DFT results

formula & symmetry & system & theory & longitudinal speed of sound in a polycrystal [km/s] & transverse speed of sound in a polycrystal [km/s] & elastic Debye temperature [K] & measured \\
\hline
V-W-Nb compound V$_2$WNb & Fm-3m, cubic & - & PET-OMat-S (machine-learned potential) & 4.697 & 1.513 & 206.8 & - \\
B1 mercury(II) telluride & - & - & PBEsol & 2.926 & 1.402 & 156.2 & HgTe (F-43m): longitudinal speed of sound 2.76 km/s (298 K), Debye temperature 141.5 K \\
SnSi2Ge3 & C2221 & - & GFN1-xTB (tight binding) & 5.182 & 2.747 & 315.0 & - \\
Sc-Ta-Fe compound ScTaFe$_2$ & Fm-3m, cubic & - & SevenNet-l3i5 (machine-learned potential) & 4.994 & 2.262 & 310.9 & - \\
rock salt lithium bromide & - & - & PET-OMAD-S+D3(BJ) (machine-learned potential) & 3.957 & 2.407 & 298.4 & longitudinal speed of sound 3.62 km/s (298 K), transverse speed of sound 2.072 km/s (isotropic speed), Debye temperature 274 K (rocksalt, calorimetric, low-temperature limit) \\
nickel ruthenium silicide (NiRu$_3$Si$_8$) & Pm-3m, cubic & - & PET-OMat-S (machine-learned potential) & 6.451 & 3.049 & 415.8 & - \\
nickel (Ni) & - & - & EAM (force field) & 5.870 & 3.181 & 476.5 & longitudinal speed of sound 5.6 km/s (isotropic), transverse speed of sound 3.13 km/s (polycrystal), Debye temperature 450 K (low-temperature value) \\
rock-salt GeSe & Fm-3m & - & PBE & 4.590 & 2.830 & 328.3 & - \\
zinc telluride (ZnTe) & - & - & PET-MAD-S 1.6 (machine-learned potential) & 3.753 & 2.067 & 224.4 & longitudinal speed of sound 3.8 km/s (298 K), Debye temperature 223 K \\
SnGeSi4N8 & Pm & - & GFN1-xTB (tight binding) & 7.384 & 4.016 & 584.8 & - \\
Na-In compound NaIn$_3$ & Pm-3m, cubic & - & vdW-DF-cx & 2.897 & 1.498 & 170.3 & - \\
TcO3 & Pm-3m & - & PET-MAD-S 1.6 (machine-learned potential) & 9.231 & 5.226 & 735.9 & - \\
indium gallium aluminum antimonide (InGa$_2$AlSb$_4$) & Pm, monoclinic & - & LDA & 4.159 & 2.363 & 253.6 & - \\
lead strontium titanium oxide (PbSrTi$_2$O$_6$) & Fm-3m, cubic & fixed BaSrTi$_2$O$_6$ cell & SevenNet-0 (machine-learned potential) & 6.479 & 3.688 & 522.9 & - \\
aluminum lead niobium oxide (AlPb$_2$NbO$_6$) & Amm2, orthorhombic & 67% unlike-species pairs, Amm2 ordering & PBE & 4.933 & 2.238 & 322.6 & - \\
CsCl-type RhMg & - & - & MACE-MPA-0 (machine-learned potential) & 5.165 & 2.888 & 384.8 & - \\
Ga5NP3As & Imm2 & - & r²SCAN & 6.097 & 3.558 & 443.2 & - \\
beta-strontium dibromide & - & - & MACE-MPA-0 (machine-learned potential) & 3.115 & 1.426 & 147.2 & - \\
beta-AlNi & - & fixed AlCu cell & CHGNet 0.3.0 (machine-learned potential) & 4.921 & 2.215 & 313.6 & - \\
rock-salt InN & Fm-3m & - & PBE & 5.899 & 3.410 & 476.5 & InN (P63mc): Debye temperature 660 K (298 K) \\
columbium (Nb) & - & - & GFN1-xTB (tight binding) & 4.265 & 2.109 & 263.7 & longitudinal speed of sound 4.986 km/s (298 K, quasi-isotropic), transverse speed of sound 2.1 km/s (polycrystal, 293 K), Debye temperature 275 K (bcc, calorimetric, approximate) \\
ordered Hf$_{0.25}$Zr$_{0.75}$N & Pm-3m, cubic & fixed HfTi$_3$N$_4$ cell & MACE-MPA-0 (machine-learned potential) & 8.475 & 4.209 & 648.4 & - \\
cubic perovskite potassium cadmium trifluoride & - & - & SevenNet-0 (machine-learned potential) & 4.548 & 2.268 & 289.5 & - \\
GaAlAsP & I2$_1$2$_1$2$_1$, orthorhombic & - & PBEsol & 5.941 & 3.391 & 403.5 & - \\